compound; symmetry; system; theory; remark; highest Γ-point phonon frequency [1/cm]; lab value
WZ AlAs; -; -3% isotropic strain within the (10-10) plane; DFT (PBEsol); without LO-TO splitting; 380; unstrained AlAs (zinc blende, F-43m): highest zone-centre phonon 363 cm⁻¹ (Raman)
wurtzite GaAs; P6_3mc; +3% isotropic strain within the (0001) plane; Tersoff (force field); without LO-TO splitting; 335; GaAs (P63mc): highest zone-centre phonon 267 cm⁻¹ (nanostructure, Raman scattering at room temperature)
B1 Mg2; P4_2/mnm; -; PET-MAD-S 1.6 (machine-learned potential); without LO-TO splitting; 522; -
ordered Sc0.25Ga0.5Al0.25N; P-42m; -; DFT (PBE); without LO-TO splitting; 679; -
Ge2 Hf1 Si6 W3; Cm; -; PET-MAD-S 1.6 (machine-learned potential); without LO-TO splitting; 389; -
β-PdZn; P4/mmm; uniaxial [100] strain of +2%; MACE-MPA-0 (machine-learned potential); without LO-TO splitting; 173; -
ordered CdS0.5Se0.5; P3m1; under uniaxial strain of +1.5% in the [0001] direction, other dimensions fixed; DFT (PBEsol); without LO-TO splitting; 257; -
Zn7S6Se; R3m; -; SevenNet-l3i5 (machine-learned potential); without LO-TO splitting; 310; -